Computed values

Task: estimate the GGA-PBE result for Y4Sc3InN8 (P2/m) (-1% uniaxial strain along [001]).
Answer: theoretical min. direct gap 0.366 eV

Task: estimate the LAK result for HfSi<sub>5</sub>N<sub>8</sub> (I-4).
Answer: theoretical bandgap 4.31 eV

Q: What does GGA-PBE give for TiWN (P3m1) (-1.5% uniaxial strain along [0001])?
A: The theoretical bandgap is 0.00 eV.

Task: estimate the GGA-PBEsol result for TiSn3S6Se2 (Cm) (+2.4% biaxial strain in the (001) plane, other dimensions held).
Answer: strain energy 6.986 meV atom⁻¹ and mean in-plane normal stress in the tension-positive convention 2.017 GPa

Q: What does GGA-PBE give for Ni<sub>2</sub>Pt<sub>2</sub>SiGe<sub>3</sub> (Pm) (+1.5% biaxial strain in the (001) plane)?
A: The cell volume per atom is 15.3 Å3/atom.

Q: What does MACE-MPA-0 (machine-learned potential) give for Cs2HgSe (P4/mmm) (P4/mmm order with 67% unlike pairs)?
A: The energy relative to the Fm-3m ordering is 70.70 meV atom⁻¹.

Task: estimate the GGA-PBE result for yttrium monotelluride (YTe) (Fm-3m) (on the lattice of LaTe) (remark: without LO-TO splitting).
Answer: maximum zone-center phonon frequency (no LO-TO splitting) 114 cm⁻¹

Q: What does r²SCAN+rVV10 give for SiC<sub>3</sub> (Pmm2)?
A: The theoretical bandgap is 1.11 eV.

Q: What does r²SCAN+D3(BJ) give for TiSnSe<sub>4</sub> (titanium tin selenide) (P2/m) (-3% biaxial strain in the (100) plane)?
A: The cell volume per atom is 23.6 Å3/atom.

Task: estimate the MACE-MPA-0 (machine-learned potential) result for Mg5CuO6 (C2/m).
Answer: lowest zone-center optical phonon frequency (negative if imaginary) 126.2 cm⁻¹

Task: estimate the GGA-PBE result for Hf<sub>2</sub>ZrRuN<sub>4</sub> (hafnium zirconium ruthenium nitride) (Pmmm) (-0.8% biaxial strain in the (001) plane).
Answer: cell volume per atom 11.3 Å3/atom

Task: estimate the MACE-MPA-0 (machine-learned potential) result for indium monofluoride (InF) (Pm-3m).
Answer: cell volume per atom 19.7 Å3/atom

Task: estimate the PET-MAD-S 1.6 (machine-learned potential) result for Zn2SnGeO6 (C2/m) (-2% uniaxial strain along [001]).
Answer: strain energy 3.848 meV atom⁻¹ and σ<sub>uniaxial</sub> (tensile > 0) -5.520 GPa

Q: What does PBE+D3(BJ) give for WSSe (P-3m1) (-1.5% biaxial strain in the (0001) plane) (remark: without LO-TO splitting)?
A: The maximum zone-center phonon frequency (no LO-TO splitting) is 427 cm⁻¹.
In the lab, WSSe (Janus 2H-type monolayer, P3m1) shows a highest zone-centre phonon of 423 cm⁻¹ (monolayer, 10 K, Raman).

Q: What does B3PW91 give for ordered Si<sub>0.5</sub>Ge<sub>0.5</sub> (P3m1) (+3.6% biaxial strain in the (0001) plane)?
A: The theoretical min. direct gap is 1.048 eV.

Q: What does GGA-PBEsol give for ordered ZnS<sub>0.5</sub>Se<sub>0.5</sub> (R3m)?
A: The lowest zone-center optical phonon frequency (negative if imaginary) is 60.82 cm⁻¹ and the mean electronic dielectric constant ε<sub>∞</sub> is 6.725.

Task: estimate the TPSS result for Ca<sub>2</sub>HfPbO<sub>6</sub> (calcium hafnium lead oxide) (P4/mmm).
Answer: cell volume per atom 14.4 Å3/atom

Task: estimate the PET-OMat-S (machine-learned potential) result for Pd3P (I-4).
Answer: cell volume per atom 14.6 Å3/atom
Experimentally, Pd3P (Pnma) has a volume of 14.35 Å³/atom (diffraction).

Task: estimate the SevenNet-l3i5 (machine-learned potential) result for ScLuF<sub>6</sub> (scandium lutetium fluoride) (P2/m).
Answer: B<sub>0</sub> 95 GPa

Task: estimate the revTPSS result for SrPbTi<sub>2</sub>O<sub>6</sub> (strontium lead titanium oxide) (Pmm2) (remark: doubtful: it includes the strain energy of another functional's geometry).
Answer: ΔE<sub>f</sub> -2.76 eV atom⁻¹

Task: estimate the GGA-PBEsol result for NaLi<sub>2</sub>F<sub>3</sub> (sodium lithium fluoride) (Immm) (at 3 GPa).
Answer: cell volume per atom 9.2 Å3/atom

Task: estimate the r²SCAN result for CsO<sub>3</sub>Cl (Pnma) (+1.2% biaxial strain in the (001) plane).
Answer: largest Cs–ligand distance in the first coordination shell 3.355 Å

Task: estimate the DFT-LDA result for ScInGa<sub>2</sub>O<sub>6</sub> (scandium indium gallium oxide) (P-3m1).
Answer: CBM effective mass 0.31 m0

Task: estimate the GGA-PBE result for intermetallic Co<sub>2</sub>Ni<sub>3</sub>Cu<sub>2</sub> (R3m).
Answer: a-axis lattice constant 2.501 Å, c-axis length 43.33 Å, density 8.938 g cm⁻³, average nearest-neighbour interatomic distance 2.488 Å, shortest Cu–neighbor distance in the first coordination shell 2.501 Å and largest Cu–ligand distance in the first coordination shell 2.576 Å

Task: estimate the PBE+U result for Ag<sub>4</sub>FeCo<sub>3</sub>O<sub>8</sub> (silver iron cobalt oxide) (R-3m).
Answer: largest local magnetic moment (spin contribution) 4.270 Bohr magnetons

Q: What does GFN1-xTB (tight binding) give for β-silicon nitride (+1% biaxial strain in the (0001) plane, other dimensions held)?
A: The theoretical bandgap is 4.65 eV.
In the lab, unstrained Si3N4 (cubic spinel, Fd-3m) shows a band gap of 4.8 eV (powder, soft X-ray absorption and emission spectroscopy).

Task: estimate the GGA-PBEsol result for HfWTi<sub>3</sub>C<sub>5</sub> (hafnium tungsten titanium carbide) (R3m) (+2% uniaxial strain along [0001]).
Answer: mean strain normal to the load axis -0.454 %

Q: What does GGA-PBEsol give for HfNbTi<sub>2</sub>O<sub>8</sub> (hafnium niobium titanium oxide) (Pmmm) (-2.4% biaxial strain in the (001) plane)?
A: The mean density of states in a window of roughly ±0.4 eV centred on E<sub>F</sub> is 0.378 states/eV per atom, the strain energy is 26.03 meV atom⁻¹ and the mean in-plane normal stress in the tension-positive convention is -15.90 GPa.

Q: What does HSE give for CdSn2SSe2 (P3m1) (on the lattice of PbSn2SSe2)?
A: The theoretical min. direct gap is 0.638 eV.

Q: What does GGA-PBE give for MgLa<sub>2</sub>CrO<sub>6</sub> (magnesium lanthanum chromium oxide) (R-3)?
A: The mean density of states in a window of roughly ±0.2 eV centred on E<sub>F</sub> is 0.541 states/eV per atom and the spin polarization P close to the Fermi level is 100 %.

Q: What does GGA-PBEsol give for intermetallic Ba<sub>3</sub>Au<sub>2</sub> (R-3) (at 2 GPa)?
A: The mean density of states in a window of roughly ±0.4 eV centred on E<sub>F</sub> is 0.834 states/eV per atom.

Task: estimate the LAK result for SnGe (F-43m) (remark: doubtful: it includes the strain energy of another functional's geometry).
Answer: energy relative to the P2 phase -402.4 meV atom⁻¹